First-principles data

When a 2D sheet of 1T-SnSSe (4 layers thick) is calculated with HSE06@PBE, the calculated band gap Eg is 1.1 eV. In the lab, SnSSe (alloy, P-3m1) shows a band gap of 1.59 eV (nanostructure, diffuse reflectance).

When tetragonal HfSiO4 in P-421m, tetragonal is calculated with DFT-r2SCAN, the calculated band gap Eg is 3.7 eV. Measurements on HfSiO4 (amorphous) find a band gap of 6.0 eV.

When a tetragonal In2CuAgS4(100) slab in I-4, tetragonal (slab thickness = 11.2 Å) is calculated with DFT-PBEsol, the calculated band gap Eg is 1.0 eV.

When monoclinic Sn2ZrS6 in C2/m, monoclinic is calculated with HSE06@PBE, the calculated band gap Eg is 1.6 eV.

We ran PBE+D3(BJ) on hexagonal MoSTe in P63mc, hexagonal and found that its calculated band gap Eg is 0.4 eV.

When a hexagonal ZnS(10-10) slab (slab thickness = 6.6 Å) is calculated with HSE06@PBE, the calculated band gap Eg is 3.5 eV. When bulk ZnS (2H, P63mc) is measured, the band gap is 3.91 eV (2 K, gap at Gamma).

We ran DFT-r2SCAN on cubic Al4As3N in Pm-3m, cubic and found that its calculated band gap Eg is 0.0 eV.

We ran HSE03 on cubic ordered Mg0.25Cd0.75O in P-43m, cubic and found that its calculated band gap Eg is 1.6 eV.

When orthorhombic InY2N3 in Pmmm, orthorhombic is calculated with DFT-HSE06, the calculated band gap Eg is 1.6 eV.

We ran optB86b-vdW on a (100) film of PdNiInSb (about 7 Å thick (on the ordered crystal's own axes), with Sn for the outermost In) and found that its calculated band gap Eg is 0.0 eV.

We ran HSE06@PBE on orthorhombic Mg3CdS2Se2 in Cmm2, orthorhombic and found that its calculated band gap Eg is 3.1 eV.

We ran DFT-PBE on NiAs-type PdSb and found that its calculated band gap Eg is 0.0 eV. Experimentally, it has a band gap of 0 eV (B8_1, a metal, no gap).